| compound | space group | method | volume [Å³ per atom] | measured |
|---|---|---|---|---|
| tetragonal LaVO₄ (lanthanum vanadate) | I4₁/a, tetragonal | PBEsol | 13 | LaVO4 (P21/c): volume 13.91 Å³/atom (diffraction) |
| hexagonal SrHSBr | P6₃mc, hexagonal | r²SCAN | 28 | - |